r2SCAN gives the Hg<sub>5</sub>Gd(131) surface (Cmmm) a work function Φ of 3.80 eV.

r2SCAN gives HfBeSi (P63/mmc) a total magnetic moment per atom of 0.00 μB per atom.

r2SCAN+rVV10 gives Hg2SeS (R3m) a shear modulus μ of 12 GPa and a Young's modulus E of 35 GPa.

r2SCAN+rVV10 predicts that the HgAg<sub>2</sub>SiTe<sub>3</sub>Se(001) surface (Cm) (remark: may be polar) has a surface energy of 0.62 J/m².

r2SCAN+rVV10 predicts that Sc<sub>2</sub>AsTe (R-3m) has an elongation of the crystal's equilibrium form of 1.01, a Wulff shape flatness of 1, a surface area fraction of the dominant form on the equilibrium crystal shape of 97 %, a mean specific surface energy of the Wulff polyhedron of 0.74 J/m², a formation energy at a particle size of 5 nm of -1.372 eV atom⁻¹ and a sphericity Ψ of the equilibrium particle shape of 0.81.

r2SCAN predicts that WRu<sub>2</sub>Si (I4/mmm) has a calculated density of 12.36 g/cc, an energy relative to the most stable decomposition products of 290 meV per atom, a cohesive energy per atom of 6.38 eV atom⁻¹ and a DOS at the Fermi level of 0.67 per eV per atom.

DD-RSH-CAM with spin-orbit coupling gives Cu<sub>2</sub>SrO<sub>2</sub> (I4<sub>1</sub>/amd) a theoretical band gap of 4.15 eV. In the lab, it shows an optical gap of 3.34 eV (at an unstated temperature, by spectroscopic ellipsometry, on a polycrystal).

r2SCAN+rVV10 gives rock-salt SnTe (Fm-3m) a mean atomic volume of 31.9 A^3/atom. In experiments on SnTe (Fm-3m), the volume is 31.11 Å³/atom (diffraction).